First-principles data

Task: estimate the DFT-PBEsol result for wurtzite ZnS (P63mc).
Answer: lowest optical phonon frequency at Γ (imaginary shown as negative) 66.87 cm-1

Task: estimate the DFT-PBE result for TlGa2P3 (I-4m2, #119) (constrained to the TlIn2P3 lattice).
Answer: bulk elastic modulus 27 GPa

As measured, CuI (sphalerite, F-43m) has a band gap of 2.95 eV (298 K, direct).
Q: What does DFT-HSE06 give for tetragonal CuI?
A: The calculated band gap is 2.19 eV.

Task: estimate the DFT-PBEsol result for Al2PSb (P4/mmm) (at 6 GPa).
Answer: electronic DOS in a window of about ±0.2 eV centered on the Fermi energy 0.471 states/eV per atom

Q: What does PBE+U give for AgMnHf2F11 (C2/m, #12)?
A: The volume per atom is 15.6 Å³/atom.

Measurements on CrTe (P63/mmc) find a volume of 21.31 Å³/atom (diffraction).
Task: estimate the DFT-PBEsol result for NiAs-type CrTe (ferromagnetic (10-10) planes stacked antiferromagnetically).
Answer: volume per atom 21.2 Å³/atom

Task: estimate the r2SCAN+rVV10 result for VSn2S6 (P-3m1, #164) (uniaxial ε_[0001] = +3%, ε_⊥ = 0).
Answer: total magnetic moment per atom 0.11 μ_B/atom

Task: estimate the DFT-PBE result for Ag2AuBr3 (P-3m1, #164) (remark: doubtful: it includes the strain energy of another functional's geometry).
Answer: ΔH_f -0.18 eV atom⁻¹

Task: estimate the DFT (LDA) result for EuGe2 (P6/mmm).
Answer: volume per atom 21.3 Å³/atom

When Ru (P63/mmc) is measured, the bulk modulus is 320.8 GPa (298 K, isothermal).
Task: estimate the GFN1-xTB (tight binding) result for Ru (Fm-3m, #225).
Answer: bulk elastic modulus 214 GPa

Task: estimate the r2SCAN+rVV10 result for ordered Ta0.8Nb0.2C (R-3m, #166).
Answer: electronic DOS in a window of about ±0.2 eV centered on the Fermi energy 0.334 states/eV per atom

As measured, unstrained Li2WO4 (C2/c) has a volume of 10.36 Å³/atom (diffraction).
Task: estimate the SevenNet-l3i5 (machine-learned potential) result for Li2WO4 (Fd-3m, #227) ((001) in-plane biaxial strain of -1.2%).
Answer: volume per atom 11.2 Å³/atom

In the lab, SnO2 (P42/mnm) shows a volume of 11.91 Å³/atom (diffraction).
Task: estimate the DFT-PBEsol result for SnO2 (P3_221, #154).
Answer: volume per atom 16.3 Å³/atom

Task: estimate the DFT-r2SCAN result for Ta2Br (C2/m, #12).
Answer: calculated band gap 0.00 eV

Q: What does DFT-r2SCAN give for Mg2Cd3ZnTe6 (C222, #21) (uniaxial strain ε = -0.5% along [100])?
A: The calculated smallest direct gap is 1.792 eV.

Q: What does DFT-r2SCAN give for VWN2 (Imm2)?
A: The length of lattice vector a is 2.818 Å, the lattice constant b is 5.503 Å, the lattice constant c is 4.862 Å, the crystallographic density D_x is 11.58 g/cc, the mean nearest-neighbour (NN) spacing is 2.118 Å and the distance from nitrogen to the closest atom in its first coordination shell is 2.116 Å.

Task: estimate the DFT-PBE result for Li3CuO3 (P4_2/mnm, #136) ((001) in-plane biaxial strain of -3%).
Answer: ΔE vs. the undeformed cell 7.520 meV/atom and mean biaxial stress (tension positive) -3.647 GPa

Q: What does LDA (VWN) give for Nb3MoS7Se (P3m1, #156) (remark: doubtful)?
A: The electronic DOS in a window of about ±0.4 eV centered on the Fermi energy is 0.539 states/eV per atom.

Task: estimate the DFT-PBEsol result for tetragonal BaTiO3 ((100) in-plane biaxial strain of +0.5%).
Answer: ΔE vs. the undeformed cell 0.461 meV/atom and mean biaxial stress (tension positive) 1.177 GPa

Experiment gives TiN (Fm-3m) a density of 5.4 g/cm³ (cubic, 293 K) and a = 4.238 Å (NaCl type).
Q: What does DFT (LDA) give for rock-salt TiN?
A: The crystallographic density D_x is 5.641 g/cc, the mean nearest-neighbour (NN) spacing is 2.088 Å, the length of lattice vector a is 4.176 Å and the average of the 6 shortest interatomic distances from the Ti site is 2.088 Å.

Task: estimate the PBE+D3(BJ) result for NbMoS4 (Pm).
Answer: average of the 6 shortest interatomic distances from the Nb site 2.445 Å

Q: What does DFT-r2SCAN give for TaP (I4_1md, #109)?
A: The volume per atom is 15.8 Å³/atom.

Q: What does DFT-PBE give for InGaPSb (Pmm2, #25)?
A: The crystallographic density D_x is 4.984 g/cc, the mean nearest-neighbour (NN) spacing is 2.598 Å, the length of lattice vector a is 4.275 Å, the lattice constant b is 4.313 Å, the lattice constant c is 12.19 Å and the average of the 4 shortest interatomic distances from the P site is 2.515 Å.

Task: estimate the DFT (LDA) result for Hg6S2Se3Te (P3m1).
Answer: G_VRH 14.48 GPa, aggregate Young's modulus Y (VRH) 40.06 GPa, elastic stiffness coefficient c11 77.11 GPa, elastic stiffness coefficient c12 50.32 GPa, elastic stiffness coefficient c13 42.40 GPa and elastic stiffness coefficient c33 90.57 GPa